Formula, Symmetry, System, Method, Remark, Result, lab value
FeN4, P-1, -, LAK, -, net magnetization 0.00 μB per atom, -
BaCaW2O8, I-4, -, AM05, -, ΔE_f -2.68 eV/atom, -
ordered Na₀.₅Li₀.₅O, No. 187, -, DFT-PBEsol, -, volume per atom 10.9 Å³ per atom, -
PRu₂SiY, No. 107, -, DFT-HSE06, -, calculated energy gap 0.00 eV, -
AlMgPt₂, No. 139, -, PET-OMat-S (machine-learned potential), -, bulk modulus B 157 GPa, -
HgSTe₃Zn₃, No. 156, ε_biax = +2.4% in the (10-10) plane, MACE-MPA-0 (machine-learned potential), -, "strain energy 7.305 meV atom⁻¹; average in-plane normal stress (+ tensile, − compressive) 1.659 GPa", -
As₂CdSn₂, No. 166, -, optB86b-vdW, -, volume per atom 24.8 Å³ per atom, -
MgSe₃Ti, No. 148, -, PET-OMat-S (machine-learned potential), -, bulk modulus B 56 GPa, -
GeI₃Tl, No. 148, in the unit cell of TlSnI₃, DFT-r2SCAN, -, calculated energy gap 2.87 eV, -
BGa₂InN₄, No. 6, -, DFT-r2SCAN, -, volume per atom 10.9 Å³ per atom, -
tetragonal scheelite BiO₄V, No. 88, -, DFT-PBEsol, -, density ρ 7.125 g/cm3; ⟨d_NN⟩ 1.840 angstrom; cell length a 5.107 angstrom; unit cell dimension c 11.58 angstrom; mean distance between the bismuth site and the 8 closest atoms 2.441 angstrom, "a = 5.147, c = 11.722 Å (tetragonal scheelite type); BiO4V (pucherite, Pbcn): density 6.57 g/cm³ (calculated from X-ray cell)"
Zn4Se3Te, Cm, -, DFT-HSE06, -, calculated energy gap 1.84 eV, -
Al₃GaN₃Sb, No. 156, -, DFT (LDA), -, density of electronic states g(E) within roughly 0.2 eV on either side of the Fermi level 0.162 states/eV per atom, -
CoNiSc₂Zn₂Zr₂, No. 107, at 2 GPa, DFT-r2SCAN, "doubtful: the average over energy may be far from the value at the Fermi level itself, and can even change the other way", density of electronic states g(E) within roughly 0.2 eV on either side of the Fermi level 0.756 states/eV per atom, -
ordered Ga₀.₇₅Al₀.₂₅N, No. 156, ε_biax = -1.2% in the (0001) plane, GFN1-xTB (tight binding), -, "strain energy 2.514 meV atom⁻¹; average in-plane normal stress (+ tensile, − compressive) -2.668 GPa", -
Ta4CoCuAl4, Amm2, -, r²SCAN+rVV10, -, calculated energy gap 0.00 eV, -
BrCl₂HRb₄, No. 10, "[100] axis strained by +1%, remaining dimensions unchanged", PET-OMAD-S (machine-learned potential), -, lowest optical phonon frequency at Γ (imaginary shown as negative) 34.88 cm^-1, -
CoPtSi₂, No. 31, -, vdW-DF-cx, -, density of electronic states g(E) within roughly 0.2 eV on either side of the Fermi level 0.221 states/eV per atom, -
CdAlGaSe2Te2, C2, -, DFT-PBEsol, -, lowest optical phonon frequency at Γ (imaginary shown as negative) 51.80 cm^-1; mean electronic dielectric constant ε_∞ 8.295; isotropically averaged refractive index n(λ → ∞) 2.880, -
hexagonal diamond Sn, No. 194, ε_biax = -1% in the (0001) plane, GFN1-xTB (tight binding), -, lowest optical phonon frequency at Γ (imaginary shown as negative) 23.02 cm^-1, -
FeNNi₂Zn, No. 123, -, SevenNet-l3i5 (machine-learned potential), -, volume per atom 10.5 Å³ per atom, -
AlRu₄Ti₃, No. 166, -, DFT-PBEsol, -, volume per atom 13.9 Å³ per atom, -
delafossite AgInO2, R-3m, -2.4% uniaxial strain along [1-100], PET-OMat-S (machine-learned potential), without LO-TO splitting, highest optical phonon frequency at Γ 566 cm^-1, "unstrained AgInO2 (3-layer polytype, R-3m): highest zone-centre phonon 614 cm⁻¹ (powder, Raman)"
ordered Sc₀.₅In₀.₅N, No. 141, at 2.5 GPa, DFT-HSE06, -, calculated energy gap 2.55 eV, -
ordered Mg₀.₄Zn₀.₆Se, No. 139, -, r²SCAN+D3(BJ)-ATM, -, density of electronic states g(E) within roughly 0.2 eV on either side of the Fermi level 0.133 states/eV per atom, -
ordered Hf₁.₅Ti₀.₅Pd, No. 99, -, DFT-HSE06, -, ΔE_f -0.55 eV/atom, -
zinc blende MgSe, No. 216, ε_biax = -1.5% in the (001) plane, r²SCAN+D3(BJ), -, calculated E_g (direct) 3.418 eV, "unstrained MgSe (zinc blende, F-43m): band gap 4.05 eV (300 K)"
Al₂BaGaInSr, No. 44, -, DFT-PBEsol, -, volume per atom 27.4 Å³ per atom, -
HfSiO4, I41/amd, "+2% biaxial strain in the (100) plane, other dimensions held", DFT-r2SCAN, -, "strain energy 16.01 meV atom⁻¹; average in-plane normal stress (+ tensile, − compressive) 11.32 GPa", -
CdGa₂Se₄, No. 111, -, HISS, -, calculated energy gap 2.40 eV, "CdGa2Se4 (defect chalcopyrite, I-4): band gap 2.43 eV (298 K)"
AsO₈Sc₂Ta, No. 65, -, SevenNet-l3i5 (machine-learned potential), -, bulk modulus B 190 GPa, -
Hf₂PTi₂, No. 164, -, MACE-MPA-0 (machine-learned potential), without LO-TO splitting, highest optical phonon frequency at Γ 363 cm^-1, -